{"formula": "tetragonal Sr2ZnReO6", "sg": "No. 87", "xc": "r²SCAN", "formation energy per atom [eV per atom]": -2.39}
{"formula": "cubic Cu3SbS4", "sg": "No. 215", "experiment": "Cu3SbS4 (I-42m): formation enthalpy -248 kJ/mol (powder, 298 K, EMF)", "xc": "HSE06", "remark": "doubtful: it includes the strain energy of another functional's geometry", "formation energy per atom [eV per atom]": -0.29}
{"formula": "tetragonal Zr2Ag3", "sg": "No. 129", "xc": "HSE06", "remark": "doubtful: it includes the strain energy of another functional's geometry", "formation energy per atom [eV per atom]": -0.07}
{"formula": "rhombohedral MgSc2GeO6", "sg": "No. 146", "xc": "AM05", "remark": "doubtful: it includes the strain energy of another functional's geometry", "formation energy per atom [eV per atom]": -2.80}
{"formula": "tetragonal SrZrPt2", "sg": "No. 123", "xc": "HSE06", "remark": "doubtful: it includes the strain energy of another functional's geometry", "formation energy per atom [eV per atom]": -1.00}
{"formula": "rhombohedral Zn3V2O8", "sg": "No. 166", "xc": "PBEsol", "formation energy per atom [eV per atom]": -1.96}
{"formula": "scheelite ScVO4", "xc": "HSE06", "formation energy per atom [eV per atom]": -2.97}
{"formula": "tetragonal Sc3Co2Pd", "sg": "No. 123", "xc": "BEEF-vdW", "remark": "doubtful: it includes the strain energy of another functional's geometry", "formation energy per atom [eV per atom]": -0.55}
{"formula": "tetragonal BaMgZnGa2", "sg": "No. 119", "xc": "LDA", "remark": "doubtful: it includes the strain energy of another functional's geometry", "formation energy per atom [eV per atom]": -0.35}
{"formula": "trigonal CaMgCu2P2", "sg": "No. 164", "xc": "r²SCAN", "formation energy per atom [eV per atom]": -0.75}
{"formula": "tetragonal Pd2CuAl", "sg": "No. 139", "xc": "PBEsol", "formation energy per atom [eV per atom]": -0.65}
{"formula": "monoclinic Fe3Co2Ga", "sg": "No. 12", "xc": "HSE06", "formation energy per atom [eV per atom]": -0.24}
{"formula": "monoclinic Ag4SnSiS2Te4", "sg": "No. 8", "xc": "HSE06", "formation energy per atom [eV per atom]": -0.23}
{"formula": "orthorhombic SrPtH4", "sg": "No. 71", "xc": "PET-OMat-S+D3(BJ) (machine-learned potential)", "formation energy per atom [eV per atom]": -0.56}
{"formula": "AuAg5Zn6", "sg": "Cmmm", "xc": "vdW-DF2", "remark": "doubtful: it includes the strain energy of another functional's geometry", "formation energy per atom [eV per atom]": 0.10}
{"formula": "V6NiP", "sg": "P3", "xc": "PBEsol", "formation energy per atom [eV per atom]": -0.43}